{"compound": "Zn4ReGa", "space_group": "F-43m", "method": "MACE-MPA-0 (machine-learned potential)", "C11 [GPa]": 198.4, "C12 [GPa]": 113.4, "C44 [GPa]": -17.18}
{"compound": "CdAgZn2", "space_group": "Fm-3m", "system": "on the lattice of MgAgZn2", "method": "LDA", "mean density of states in a window of roughly ±0.2 eV centred on EF [states/eV per atom]": 0.179, "Fermi velocity averaged over the Fermi surface [10⁵ m/s]": 15.69}
{"compound": "Al5PAs4", "space_group": "R3m", "method": "GGA-PBEsol", "crystallographic density Dx [g cm⁻³]": 3.450, "average nearest-neighbor distance [Å]": 2.430, "unit cell dimension a [Å]": 3.987, "lattice parameter c [Å]": 48.83, "Al-site bond length averaged over the 4 nearest neighbours [Å]": 2.442}
{"compound": "Mg3Hg2ZnTe6", "space_group": "P3m1", "method": "GGA-PBE", "atomic volume [Å3/atom]": 34}
{"compound": "CuAu-ordered InGaSb2", "space_group": "P-4m2", "method": "MACE-MPA-0 (machine-learned potential)", "polycrystalline shear wave velocity [km s⁻¹]": 1.972, "Debye temperature (elastic) [K]": 204.7}
{"compound": "β-tetraphosphorus pentasulfide", "system": "-0.75% uniaxial strain along [001]", "measured": "unstrained P4S5 (P21/m): volume 23.20 Å³/atom (diffraction)", "method": "rev-vdW-DF2", "atomic volume [Å3/atom]": 22}
{"compound": "Ba2MnIn2O6", "space_group": "I4/mmm", "method": "PBE+U", "unit cell dimension a [Å]": 3.916, "lattice parameter c [Å]": 23.14}
{"compound": "MnBi2Se2Te2", "space_group": "R3m", "system": "+2% biaxial strain in the (0001) plane, other dimensions held", "method": "GGA-PBE", "maximum local spin moment [μB]": 4.396}
{"compound": "Hg2Sn2SeTe3", "space_group": "P4/mmm", "method": "MACE-MPA-0 (machine-learned potential)", "C44 [GPa]": 11.22}
{"compound": "VBO3 (vanadium borate)", "space_group": "R-3c", "system": "on the lattice of AlBO3", "method": "GGA-PBEsol", "mean density of states in a window of roughly ±0.2 eV centred on EF [states/eV per atom]": 0.331, "spin polarisation near the Fermi level [%]": 100}
{"compound": "MgLa2O4", "space_group": "I4/mmm", "system": "+1.5% shear strain between [110] and [001]", "method": "LDA", "remark": "doubtful", "orientationally averaged effective hole mass (harmonic average) [m_0]": 1.767}
{"compound": "Ge5Si3", "space_group": "Cm", "system": "-3% uniaxial strain along [010]", "method": "GGA-PBE", "maximum distance from Si to its first-shell neighbors [Å]": 2.454}
{"compound": "In3GaN4", "space_group": "P3m1", "system": "-2% biaxial strain in the (0001) plane", "method": "CHGNet 0.3.0 (machine-learned potential)", "E_strained − E_unstrained [meV/atom]": 6.213, "mean biaxial stress (tension positive) [GPa]": -3.292}
{"compound": "VSe2 (vanadium diselenide)", "system": "two-dimensional structure", "method": "HSE06", "electron affinity [eV]": 5.2}
{"compound": "tetragonal molybdenum digermanide", "system": "+1% biaxial strain in the (001) plane, other dimensions held", "method": "GGA-PBE", "mean density of states in a window of roughly ±0.2 eV centred on EF [states/eV per atom]": 0.270, "Fermi velocity averaged over the Fermi surface [10⁵ m/s]": 3.845, "E_strained − E_unstrained [meV/atom]": 3.714, "mean biaxial stress (tension positive) [GPa]": 3.675}
{"compound": "Ba2HfZrO6", "space_group": "P4/mmm", "system": "at 6 GPa", "method": "GLLB-SC", "calculated band gap [eV]": 6.4}
{"compound": "Hf2Zr3S10", "system": "sheet, -1.2% biaxial strain in its plane", "method": "HSE06@PBE", "electron affinity [eV]": 4.9}
{"compound": "Cu6ZnGe", "space_group": "P-6m2", "method": "PET-OMAD-S (machine-learned potential)", "remark": "without LO-TO splitting", "highest optical phonon frequency at Γ [cm⁻¹]": 241}
{"compound": "rock-salt rubidium chloride", "space_group": "Fm-3m", "measured": "volume 35.60 Å³/atom (diffraction)", "method": "LDA", "atomic volume [Å3/atom]": 32}
{"compound": "Au2O (gold(I) oxide)", "space_group": "Pn-3m", "method": "GGA-PBEsol", "K0 [GPa]": 119}
{"compound": "Pb3HfNb2O9", "space_group": "Cmmm", "method": "SevenNet-0 (machine-learned potential)", "lowest q = 0 optical phonon frequency ν_opt (minus sign if imaginary) [cm⁻¹]": -84.98}
{"compound": "Pd2Ge", "space_group": "Pnma", "method": "SCAN", "calculated band gap [eV]": 0.0}
{"compound": "ScGaBiAlO6", "space_group": "R3", "method": "r²SCAN0", "calculated smallest direct gap [eV]": 5.404}
{"compound": "BiP3", "space_group": "R-3m", "system": "at 2 GPa", "method": "GGA-PBE", "unit cell dimension a [Å]": 7.549, "lattice parameter c [Å]": 11.30, "crystallographic density Dx [g cm⁻³]": 5.395, "average nearest-neighbor distance [Å]": 2.378, "Bi-site bond length averaged over the 6 nearest neighbours [Å]": 2.921}